Calculated properties

## GaBP₂ (P3m1, no. 156)
DFT-PBEsol results
volume: 16 A^3/atom

## AuLi4 (I4/mmm)
DFT-r2SCAN results
volume: 17 A^3/atom

## YHfZr (P3m1, no. 156)
SevenNet-l3i5 (machine-learned potential) results
lowest optical-branch frequency at the BZ center (negative for an imaginary mode): 38.86 cm-1

## Cd2Si2AsSb3 (C2)
GW (G0W0 from HSE06) results
calculated band gap: 1.0 eV

## PtSi₄C₄Sn (P3m1, no. 156)
DFT-PBEsol results
lowest optical-branch frequency at the BZ center (negative for an imaginary mode): 49.52 cm-1

## ordered Zn₀.₂Cd₀.₈S₀.₂Se₀.₈ (Imm2, no. 44)
DD-RSH-CAM results
calculated band gap: 2.1 eV

## CsMg₂Cd₂Bi₃ (P4mm, no. 99)
M05-2X results
calculated direct band gap: 2.832 eV

## RbTlI₂ (R3m, no. 160)
DFT-r2SCAN results
harmonic mean of the directional hole effective masses: 1.746 m_e

## Sn2S2SeTe (P3m1)
rVV10 results
ΔH_f: -0.3 eV per atom

## Pb7S2Se2Te3 (C2/m)
r²SCAN0 results
calculated direct band gap: 1.595 eV

## ScAuZnAl (F4̄3m, no. 216)
DFT-HSE06 results
lowest optical-branch frequency at the BZ center (negative for an imaginary mode): 104.1 cm-1

## Ga₂AlSb₃ (I4̄m2, no. 119)
GW (G0W0 from r²SCAN) results
calculated direct band gap: 1.295 eV

## MgPtPd₂ (P4/mmm, no. 123), biaxial ε_∥ = -1%, (001) plane
HSE12s results
remark: without LO-TO splitting
maximum zone-center phonon frequency (no LO-TO splitting): 253 cm-1

## WNi₃MgZn (I4/mmm, no. 139)
DFT-HSE06 results
DOS within ~0.4 eV of E_F: 0.381 states/eV per atom
highest Γ-point phonon frequency of the simulation cell: 334.0 cm-1

## Hf3ZrTi2Au3Cu3 (Cmm2), +2.4% uniaxial strain along [001]
DFT-r2SCAN results
cell length a: 4.674 Å
lattice parameter b: 14.02 Å
length of lattice vector c: 6.366 Å
ρ_calc: 11.97 g/cm^3
avg. NN distance r_NN: 2.738 Å
shortest Hf–neighbor distance in the first coordination shell: 2.751 Å

## ScSn₂ (Cmcm, no. 63)
HSEsol results
remark: without LO-TO splitting
maximum zone-center phonon frequency (no LO-TO splitting): 232 cm-1

## galena (PbS) (Fm-3m), +4.5% shear strain between [110] and [001]
rev-vdW-DF2 results
remark: without LO-TO splitting
maximum zone-center phonon frequency (no LO-TO splitting): 68 cm-1
experiment: unstrained PbS (Fm-3m): highest zone-centre phonon = 65 cm⁻¹ (at 300 K)

## Mo₃Ru₂Cu (P4/mmm, no. 123)
DFT-HSE06 results
remark: doubtful: it includes the strain energy of another functional's geometry
ΔH_f: 0.2 eV per atom

## InB₃N₄ (P4̄3m, no. 215), pressure: 12 GPa
DFT-HSE06 results
calculated band gap: 4.7 eV

## ordered Sr₁.₅Ca₀.₅SO (P4/mmm, no. 123)
rSCAN results
harmonic mean of the directional hole effective masses: 0.867 m_e

## MgLi₂SiSSe₃ (Cm, no. 8)
DFT-r2SCAN results
remark: doubtful
harmonic mean of the directional hole effective masses: 1.076 m_e

## CoGa₂Se₄ (I4̄2m, no. 121), biaxial ε_∥ = -1.5%, (001) plane
PET-OMat-S+D3(BJ) (machine-learned potential) results
highest Γ-point phonon frequency of the simulation cell: 281.3 cm-1
strain energy per atom: 2.349 meV atom⁻¹
average in-plane stress (σ_xx + σ_yy)/2 (tensile > 0): -1.077 GPa

## ordered LaNiAs₀.₅Sb₀.₅ (Amm2, no. 38)
DFT-PBEsol results
DOS within ~0.4 eV of E_F: 0.582 states/eV per atom
highest Γ-point phonon frequency of the simulation cell: 261.5 cm-1

## ZnSnSe₃ (R3̄, no. 148)
DFT (LDA) results
volume: 23 A^3/atom